formula & space group & case & method & remark & result & experimental value \\
\hline
Mg2PI & P3m1 & - & HSE06@PBE & - & computed bandgap 2.0 eV & - \\
PtBaSi$_3$ & I4mm & -1% uniaxial strain along [001] & GGA-PBEsol & - & unit cell dimension a 4.396 Å; lattice parameter c 9.877 Å; density 7.248 g/cm3; nearest-neighbor distance averaged over all atoms 2.618 Å; shortest Si nearest-neighbour distance 2.445 Å; longest Si bond length in the first coordination shell 2.592 Å & unstrained PtBaSi3 (I4mm): a = 4.408, c = 10.017 Å (single crystal, single-crystal X-ray diffraction) \\
ordered Si$_{0.5}$Ge$_{0.5}$ & P3m1 & -1% biaxial strain in the (10-10) plane & GGA-PBEsol & - & mean atomic volume 21 Å3/atom & - \\
orthorhombic potassium niobium oxide & - & +0.75% shear strain between [100] and [010] & MACE-MPA-0 (machine-learned potential) & - & strain energy per atom 0.191 meV atom⁻¹; shear stress τ 0.591 GPa & - \\
NiSi & Pmmn & +0.75% biaxial strain in the (001) plane & GGA-PBE & - & mean atomic volume 12 Å3/atom & unstrained NiSi (Pnma): volume = 12.15 Å³/atom (diffraction) \\
Pb$_2$Cs$_2$Cl$_3$Br$_3$ & P$\bar{4}$m2 & - & PBE+D3(BJ) & - & computed smallest direct gap 1.735 eV & CsPbBr1.5Cl1.5 (alloy, Pnma): band gap = 2.6 eV (diffuse reflectance) \\
In2GaP3 & Cc & - & r²SCAN & - & electron effective mass m* 0.11 m₀ & - \\
ordered W$_{0.5}$Mo$_{0.5}$Te$_2$ & - & isolated sheet & r2SCAN+SOC & - & lowest zone-centre optic mode frequency (negative when imaginary) 73.98 cm-1 & - \\
Ni$_2$Fe$_2$O & Cmmm & - & GGA-PBEsol & - & net magnetization 1.5 μB/atom & - \\
Ga$_3$Os & P4$_2$/mnm & - & DFT-LDA & - & computed bandgap 0.6 eV & - \\
HfZrGe2O8 & Cm & on the lattice of HfZrTi2O8 & RPBE & - & electron effective mass m* 0.59 m₀ & - \\
ZnGeN2 & R-3m & - & MACE-MPA-0 (machine-learned potential) & - & elastic stiffness coefficient c$_{11}$ 341.9 GPa; elastic stiffness coefficient c$_{12}$ 131.9 GPa; elastic stiffness coefficient c$_{13}$ 65.52 GPa; elastic stiffness coefficient c$_{33}$ 352.4 GPa; elastic stiffness coefficient c$_{44}$ -3.72 GPa & - \\
Mn$_2$Sc & P6$_3$/mmc & - & MACE-MPA-0 (machine-learned potential) & - & mean atomic volume 14 Å3/atom & - \\
Pb2Hg2S3Se & P3m1 & at 3 GPa & GGA-PBE & - & harmonic mean of the directional hole effective masses 0.261 m₀ & - \\
AlInO$_3$ & R3c & +1% biaxial strain in the (10-10) plane, other dimensions held & GGA-PBE & - & nearest-neighbor distance averaged over all atoms 1.959 Å; shortest O nearest-neighbour distance 1.912 Å; longest O bond length in the first coordination shell 2.308 Å & - \\
GeZrO$_4$ & R$\bar{3}$m & - & GGA-PBEsol & - & compression modulus 220 GPa & GeZrO4 (I41/a): bulk modulus = 238 GPa (high-pressure angle-dispersive powder X-ray diffraction) \\
trinickel aluminide & P$\bar{6}$m2 & - & EAM (force field) & - & mean atomic volume 12 Å3/atom & - \\
InMo$_4$S$_8$ & F$\bar{4}$3m & - & rev-vdW-DF2 & - & net magnetization 0.1 μB/atom & - \\
HfSn$_3$F$_{10}$ & Pmmm & at 6 GPa & GGA-PBE & - & unit cell dimension a 3.707 Å; unit cell dimension b 6.646 Å; lattice parameter c 7.445 Å; density 6.561 g/cm3; nearest-neighbor distance averaged over all atoms 2.294 Å; shortest Hf nearest-neighbour distance 2.058 Å & - \\
ordered Ga$_{0.5}$Al$_{0.5}$Bi & P$\bar{4}$m2 & - & HSEsol+SOC & - & computed bandgap 0.0 eV & - \\
Mg$_2$SrN$_2$ & P4mm & - & GW (G0W0@PBE) & - & computed bandgap 1.9 eV & - \\
PtCo$_2$Ir & C2/m & -1% biaxial strain in the (001) plane & GGA-PBEsol & - & net magnetization 1.0 μB/atom & - \\
lithium hexafluoromanganate(IV) & P4$_2$/mnm & -2.4% biaxial strain in the (001) plane, other dimensions held & GGA-PBEsol & doubtful & harmonic mean of the directional hole effective masses 6.657 m₀ & - \\
Nb$_2$AlScO$_8$ & Cm & - & r²SCAN & - & density 4.178 g/cm3; nearest-neighbor distance averaged over all atoms 1.897 Å; unit cell dimension a 12.51 Å; unit cell dimension b 3.841 Å; lattice parameter c 6.679 Å; angle between the a and c axes of the conventional cell 107.2 ° & - \\